DFT results

Compound & Space group & Case & Theory & Calculated E$_g$ [eV] & measured \\
\hline
CdSe & R$\bar{3}$m, No. 166 & - & r²SCAN+rVV10 & 0.57 & CdSe (phase not stated): band gap 1.74 eV (bulk material) \\
CdPbTe2 & R3m & - & evGW0@r²SCAN & 1.24 & - \\
Ta$_2$WSiC$_4$ & P3m1, No. 156 & +0.8% biaxial strain in the (0001) plane & HSE06 & 0.00 & - \\
MgGa & Cmmm, No. 65 & - & r²SCAN+D3(BJ) & 0.00 & - \\
WSSe & R3m, No. 160 & +1% biaxial strain in the (0001) plane & r²SCAN+D3(BJ) & 1.01 & WSSe (R3m): optical gap 1.77 eV (film, 1 layer, 295 K, micro-photoluminescence peak) \\
YInSe$_3$ & Pnma, No. 62 & - & HSE06 & 1.71 & - \\
ZrRuRhGa & F$\bar{4}$3m, No. 216 & +2.25% shear strain between [110] and [001] & HSEsol & 0.00 & - \\
LaY$_2$In$_3$ & P4/mmm, No. 123 & - & r2SCAN & 0.00 & - \\
ordered Hg$_{0.5}$Cd$_{0.5}$S$_{0.5}$Te$_{0.5}$ & R3m, No. 160 & - & r²SCAN0 & 0.67 & - \\
Pb$_3$Cd$_2$S$_5$ & R$\bar{3}$m, No. 166 & - & rMS-RPBEl & 1.10 & - \\
LaGaAl & C2/m, No. 12 & - & LDA & 0.00 & - \\
Ca2Si & Fm-3m & - & LDA & 0.84 & Ca2Si (Pnma): band gap 0.9 eV (298 K) \\
YScB4 & Pmmm & 1 + 1 superlattice & HSE06 & 0.00 & - \\
YCuMnGe$_2$ & I$\bar{4}$m2, No. 119 & -1.5% uniaxial strain along [110] & PBEsol+DMFT & 0.00 & - \\
La$_3$CuGeSe$_7$ & P6$_3$, No. 173 & - & HSE06 & 2.22 & band gap 2.0 eV (hexagonal, approximate value) \\
Rb2CaCd2Te4 & C2/m & - & SOGGA11 & 2.16 & - \\